Crystal, Space group, Method, Result, measured
hcp Cd, P63/mmc, AM05, lattice parameter a 2.946 Å; lattice parameter c 5.620 Å, "a = 2.979, c = 5.617 Å (hcp, 298 K)"
monoclinic BiCdO2Cl, P21/m, hybrid DFT (HSE06), lattice parameter a 6.246 Å; cell length b 4.173 Å; lattice parameter c 7.584 Å; interaxial angle β 97.94 °, "a = 7.588, b = 4.14, c = 6.059 Å (293 K, powder X-ray diffraction, on the paper's own axes)"